Calculated properties

Crystal, Symmetry, Method, Remark, Result, experiment
stibivanite (VSb2O5), "C2/c, No. 15", r2SCAN+U, -, magnetic moment 0.00 μB/atom, -
monoclinic GdBiO4, "C2/c, No. 15", r2SCAN, -, electron effective mass 0.38 m_e, -
monoclinic Tl4US4, "C2/m, No. 12", HSE06, -, calculated least direct gap 2.19 eV, -
Y3Fe2Al4, P-1, r2SCAN, -, resistivity times mean free path along worst axis 30.4 ×10⁻¹⁶ Ω m²; spin polarisation of current 44 %, -
tetragonal Co8Zn, "I4/mmm, No. 139", r2SCAN, -, absorption of a small sphere in water (400 to 700 nm) 16 μm²/μm³; absorption of a small sphere in water (700 to 1350 nm) 3.7 μm²/μm³, -
2H-barium manganite, "P63/mmc, No. 194", HSE06, -, sizes of the largest moments within atomic spheres (Mn) 2.57 μB, "ordered moment 1.31 μB (for Mn, 1.7 K, neutron powder diffraction)"
trigonal HgZnCoF6, "P-31c, No. 163", r2SCAN+U, -, electron density of states mass 0.48 m_e; effective density of conduction states at 300 K 8.4e+18 per cm³; distance to the next conduction band of its spin 1.33 eV; hole mass 20 m_e; hole density of states mass 12 m_e; effective density of valence states at 300 K 1e+21 per cm³, -
orthorhombic HfCo6Zn5, "Cmmm, No. 65", r2SCAN, -, "electrons per atom (filled shells, Hf 5d) 3.6; band centre from the Fermi level (filled shells, Hf 5d) -2.56 eV; electrons per atom (filled shells, Co 3d) 8.0; band centre from the Fermi level (filled shells, Co 3d) -1.86 eV; electrons per atom (filled shells, Zn 3d) 9.9; band centre from the Fermi level (filled shells, Zn 3d) -7.17 eV", -
CsTlCuCl4, P21/m, r2SCAN+U+rVV10, -, magnetic moment 0.00 μB/atom, -
orthorhombic La2AgSi3, "Fmmm, No. 69", r2SCAN, -, states at the Fermi level 0.27 per eV per atom, -
cubic SrCaRh4, "F-43m, No. 216", r2SCAN, -, mean Bader basin volume (Sr) 16.3 Å³; mean Bader basin volume (Ca) 12.8 Å³; mean Bader basin volume (Rh) 20.1 Å³, -
tetragonal Pd7BiTe2, "I4/mmm, No. 139", r2SCAN, -, volume 18.9 Å³/atom, -
orthorhombic Ca2Pt3Ge5, "Cmc21, No. 36", r2SCAN, -, states at the Fermi level 0.28 per eV per atom, -
rhombohedral Mn2NiCuSb2, "R3m, No. 160", r2SCAN, -, reflectance (450 nm) 51 %; reflectance (550 nm) 42 %; reflectance (633 nm) 37 %; reflectance (650 nm) 37 %, -
tetragonal CaRhGeSi2, "I4mm, No. 107", r2SCAN, -, states at the Fermi level 0.37 per eV per atom, -
tetragonal LaFeBN, "P4/nmm, No. 129", r2SCAN, -, interband ε2 (0.5 eV) 45; interband ε2 (0.75 eV) 30; interband ε2 (1 eV) 27; interband ε2 (1.25 eV) 18; interband ε2 (1.5 eV) 12; interband ε2 (2 eV) 14, -
trigonal Sr10O(PO4)6, "P3, No. 143", r2SCAN shifted to the HSE06 gap, -, refractive index at 589 nm (across c) 1.67; refractive index at 589 nm (along c) 1.68, -
orthorhombic Sr2MnAs2, "Ibam, No. 72", r2SCAN+rVV10, -, shear modulus 27.1 GPa; Young's modulus 68.8 GPa; Poisson ratio 0.27; density 4.69 g/cm³; hydrostatic bulk modulus 49.8 GPa; universal anisotropy index 0.36, -
tetragonal Tb5Tl3, "I4/mcm, No. 140", r2SCAN, 4f moments left out, log moment slope with log volume 0.19; hydrostatic bulk modulus 53.4 GPa, -
monoclinic KNa2CrH6, "P21/c, No. 14", r2SCAN, -, electron effective mass 0.75 m_e, -
rhombohedral Sr3Re2O9, "R-3m, No. 166", r2SCAN, -, states at the Fermi level 0.33 per eV per atom, -
orthorhombic Ba2PtGa3, "Pmm2, No. 25", r2SCAN, -, mean Bader charge (Ba) 1.25 e; mean Bader charge (Pt) -1.34 e; mean Bader charge (Ga) -0.39 e, -
KAg2YBr6, R3, r2SCAN+rVV10, -, nearest neighbours (Y–Br) 2.80 Å; nearest neighbours (Ag–Br) 2.83 Å; nearest neighbours (K–Br) 3.14 Å, -
monoclinic Ca4Te3Br2, "C2/m, No. 12", r2SCAN+rVV10 shifted to the HSE06 gap, -, refractive index at long wavelengths 2.16; electronic permittivity 4.68; refractive index at 589 nm 2.28; birefringence at long wavelengths 0.098; birefringence at 589 nm 0.135; Abbe number 13, -